Q: What does revPBE+D3(BJ) give for CdCl2 [R-3m] ((0001) in-plane biaxial strain of +3%, no out-of-plane cell relaxation)?
A: The conduction-band effective mass is 0.39 m₀.

Task: estimate the DFT (PBEsol) result for NaCdHBr2 [Pmmm] (on the lattice of NaZnHBr2).
Answer: conduction-band effective mass 0.62 m₀

Task: estimate the vdW-DF-C09 result for HfF2I2 [Cmmm] (external pressure of 0.5 GPa).
Answer: conduction-band effective mass 1.08 m₀

Task: estimate the DFT (PBE) result for ScInGa2O6 [R3] (+1.5% (0001) biaxial strain).
Answer: conduction-band effective mass 0.29 m₀

Task: estimate the DFT (PBE) result for double perovskite Sr2AlSbO6.
Answer: conduction-band effective mass 0.28 m₀

Task: estimate the revPBE result for Zn2Cd4SeTe5 [Pmm2].
Answer: conduction-band effective mass 0.08 m₀

Task: estimate the DFT (PBE) result for MnO2 [P42nm] (-1% biaxial strain in the (001) plane).
Answer: conduction-band effective mass 1.30 m₀

Task: estimate the DFT (PBEsol) result for SnPI [Cm] (shear strain of +2.25% between the [010] and [001] directions) (remark: doubtful).
Answer: conduction-band effective mass 0.23 m₀

Q: What does DFT (PBE) give for PbSi7C8 [P3m1] (remark: doubtful: the gap is so narrow that the bands may be inverted)?
A: The conduction-band effective mass is 0.39 m₀.

Task: estimate the r2SCAN meta-GGA result for ordered Ga0.5Al1.5S3 [Cm].
Answer: conduction-band effective mass 0.48 m₀

Q: What does PBEsol+D3(BJ) give for antiperovskite Na3OCl ((111) in-plane biaxial strain of +2%, no out-of-plane cell relaxation)?
A: The conduction-band effective mass is 0.35 m₀.

Q: What does r²SCAN+D4 give for CaCd2ZnO4 [Amm2]?
A: The conduction-band effective mass is 0.20 m₀.

Q: What does PBE+D4 give for cinnabar-type HgSe (fixed HgS cell)?
A: The conduction-band effective mass is 1.55 m₀.
Experimentally, unstrained HgSe (zinc blende, F-43m) has an electron mass of 0.03 m_e.

Q: What does r2SCAN meta-GGA give for Na2Pd3Se4 [Fddd] (remark: doubtful)?
A: The conduction-band effective mass is 0.50 m₀.

Q: What does DFT-LDA give for InSc2N3 [Cmc2_1] (fixed InGa2N3 cell)?
A: The conduction-band effective mass is 0.57 m₀.

Q: What does DFT (PBE) give for otavite (CdCO3) [R-3c]?
A: The conduction-band effective mass is 0.56 m₀.

Task: estimate the LAK result for InB2N3 [Fmm2].
Answer: conduction-band effective mass 0.42 m₀

Task: estimate the rev-vdW-DF2 result for Pb4SSe2Te [Pm] (remark: doubtful: the gap is so narrow that the bands may be inverted).
Answer: conduction-band effective mass 0.21 m₀

Task: estimate the DFT (PBEsol) result for LaSi2NbO8 [I-4m2] (+2.4% (100) biaxial strain) (remark: doubtful: the k-points may have missed a band edge, or a crossing of bands).
Answer: conduction-band effective mass 2.64 m₀

Task: estimate the PBE+D3(BJ) result for alpha-quartz SiO2 (external pressure of 5 GPa).
Answer: conduction-band effective mass 0.48 m₀
In the lab, SiO2 (amorphous) shows an electron mass of 0.5 m_e (film, tunnelling effective mass, thermally grown thin oxide, Fowler-Nordheim tunnelling).

Task: estimate the GFN1-xTB (tight binding) result for bromargyrite (AgBr).
Answer: conduction-band effective mass 0.60 m₀
Experimentally, it has an electron mass of 0.282 mₑ (a polaron mass, not the bare band mass, by cyclotron resonance).

Q: What does rSCAN give for PbGeSi14 [P-4m2] (remark: doubtful: the gap is so narrow that the bands may be inverted)?
A: The conduction-band effective mass is 0.20 m₀.

Q: What does DFT (PBEsol) give for alpha-LiH2N?
A: The conduction-band effective mass is 0.55 m₀.

Task: estimate the DFT (PBE) result for MgZnGe2O6 [C2/c].
Answer: conduction-band effective mass 0.31 m₀

Task: estimate the DFT-LDA result for GeBiSb3S7 [P3m1].
Answer: conduction-band effective mass 0.20 m₀

Task: estimate the DFT (PBEsol) result for HgMgSeTe [Pmm2].
Answer: conduction-band effective mass 0.06 m₀

Q: What does DFT-LDA give for In3AlP3As [P3m1] (ε_[0001] = -0.75%, uniaxial)?
A: The conduction-band effective mass is 0.05 m₀.

Q: What does PBE+D3(BJ) give for ordered InSe0.75S0.25 [P3m1]?
A: The conduction-band effective mass is 0.09 m₀.

Task: estimate the PW91 result for Li4SrTe2Br2 [P4/mmm].
Answer: conduction-band effective mass 0.30 m₀

Task: estimate the LAK result for ZrSn3S4Se4 [P3m1] ((0001) in-plane biaxial strain of +2.4%, no out-of-plane cell relaxation).
Answer: conduction-band effective mass 0.60 m₀

Task: estimate the r2SCAN meta-GGA result for Mg2Al2O5 [P-1].
Answer: conduction-band effective mass 0.41 m₀

Q: What does DFT (PBEsol) give for Ge2ZrTiO6 [Fm-3m]?
A: The conduction-band effective mass is 0.27 m₀.